Computed values

GaAl2N3 (Pm) by HSE06@PBE -> calculated max. energy gap near EF 4.324 eV, calculated occupied-unoccupied gap 4.324 eV; vs experiment: GaAl2N3 (alloy, P63mc): band gap 4.87 eV (film, optical transmittance and reflectance)
Cd₂MgS₃ (P3m1) by DFT-PBEsol -> calculated band gap 1.47 eV
BaCu (P6₃/mmc), (101̄0) face, 11.7 Å film by DFT (LDA) -> electronic density of states near the Fermi level (within about 0.2 eV) 0.650 states/eV per atom
Be₃CdO₄ (Amm2) by DFT-PBEsol -> calculated band gap 2.23 eV
SeTi (P6₃/mmc), neutral interstitial B (Bᵢ), 36-atom cell, Ti-rich by DFT-r2SCAN (remark: doubtful: it includes the strain energy of another functional's geometry) -> E_form 3.36 eV
CuTi (P4/mmm), (110) face, 9.3 Å film by DFT-PBEsol (remark: doubtful: it includes the strain energy of another functional's geometry) -> surface energy γ 1.96 J m-2
AlN₃Sc₂ (P3̄m1), (101̄0) face, 10.8 Å film by DFT-PBE -> EA 2.99 eV
CdZnO2 (P3m1), (11-20) surface, 10.1 Å film by DFT-PBEsol -> E_vac − E_VBM 5.76 eV
Ge₃Si₂Sn (P3m1), (112̄0) face, 8.2 Å film, hydrogen-capped by DFT-PBE -> nucleus-to-nucleus film thickness excluding hydrogen atoms 6.530 Å, shortest distance between non-H atoms 2.412 Å
I₂O₆Zn (P3), nanosheet, 1 layer by PBE+D3(BJ) -> cleavage energy 0.80 J m-2
AlB2-type HfB2 (P6/mmm), Mg substituting for Hf, 25% Mg by RPBE -> electronic density of states near the Fermi level (within about 0.4 eV) 0.148 states/eV per atom
GeSe₆Sn₂ (P3̄1m), nanosheet, 2 layers by PBEsol+D3 -> harmonic average of the effective mass of holes over crystal directions 0.306 m₀
O₂Ti (P3₁21) by PET-OMat-S (machine-learned potential) -> frequency of the highest optical mode at Γ in the computed cell 965.4 1/cm
Hf₂O₈SiTi (I4̄m2) by GW (G0W0 from PBE) -> calculated band gap 5.97 eV
CdPbTe₂ (R3m), nanosheet, 3 layers by PET-OMat-S+D3(BJ) (machine-learned potential) -> cleavage energy 0.33 J m-2
YScNb2O8 (P2) by r2SCAN+D3(BJ)-ATM (remark: doubtful) -> me* 3.25 m₀
BGaAlP3 (Imm2), (010) surface, 3.6 Å film by revPBE+D3(BJ) -> E_vac − E_VBM 5.19 eV
In₆S₃Se₂Te (Cm) by r2SCAN+D4 -> average volume per atom 29.4 Å³/atom
Al₂AsP (Pmn2₁) by GW (G0W0 from PBEsol) -> calculated band gap 1.98 eV
InBAsP (Pmn21) by HSE06@PBE -> calculated band gap 0.82 eV
N₂NbTi (P3m1), (112̄0) face, 6.4 Å film by DFT-PBE -> E_vac − EF 3.42 eV
half-Heusler TaFeSb (F-43m) by rSCAN -> me* 0.35 m₀
FeGeNi4O8 (F-43m) by PET-OMat-S (machine-learned potential) (remark: not the ground state) -> average volume per atom 10.4 Å³/atom
Hf₂SSe₂Te (Pm), neutral Se vacancy (VSe) (site 1 of 2), 24-atom cell, from the pure elements by PBE+D3(BJ) -> E_form 3.31 eV
Ga₂IrLi, film, in (110) orientation,, about 8 Å thick, with Cd for the outermost Li by rev-vdW-DF2 -> electronic density of states near the Fermi level (within about 0.2 eV) 0.432 states/eV per atom
Ge₂PbSi (P3m1), (112̄0) face, 8.3 Å film by DFT-PBEsol -> EA 4.43 eV
Ge₂SSe, nanosheet by DFT-r2SCAN -> EA 3.18 eV
GaLiS₂ (P3̄m1) by DFT-PBEsol -> me* 0.38 m₀
CrN₃Sr₃ (P6₃/m), In at the Cr position (InCr), 1 in 4 by PW91 (remark: doubtful: it includes the strain energy of another functional's geometry) -> energy of substitution 2.84 eV
AuMg₃ (P6₃/mmc), (0001) face, 4.2 Å film by revPBE+D3(BJ) -> E_vac − EF 2.90 eV
MoReSe₄, nanosheet by DFT-r2SCAN -> electronic density of states near the Fermi level (within about 0.4 eV) 0.355 states/eV per atom
AgBrCl₃Li₃ (I4mm), (100) face, 10.3 Å film by HSE06@PBE -> calculated smallest valence-to-conduction band gap at the same k-point 4.911 eV